Computed values

r2SCAN gives wurtzite indium monophosphide (biaxial ε∥ = -1.5%, (10-10) plane) a strain energy Es of 4.819 meV/atom and an average in-plane stress (tensile positive) of -2.017 GPa. PET-OMat-S (machine-learned potential) predicts that tetragonal intermetallic Zr4IrGa in I422, #97 has a bulk modulus B0 of 114 GPa. Experiment gives unstrained SiC (P63mc) a volume of 10.34 Å³/atom (diffraction). SCAN gives 2H-SiC in P63mc (+1.6% uniaxial strain along [1-100]) a cell volume per atom of 10.4 Å³ per atom. Measurements on unstrained ZnWO4 (P2/c) find a highest zone-centre phonon of 906 cm⁻¹ (Raman spectroscopy). MACE-MPA-0+D3(BJ) (machine-learned potential) gives monoclinic ZnWO4 (zinc tungsten oxide) in P2/c, #13 (+2% strain applied along the [010] axis) (remark: without LO-TO splitting) a highest Γ-point phonon frequency of 852 cm^-1.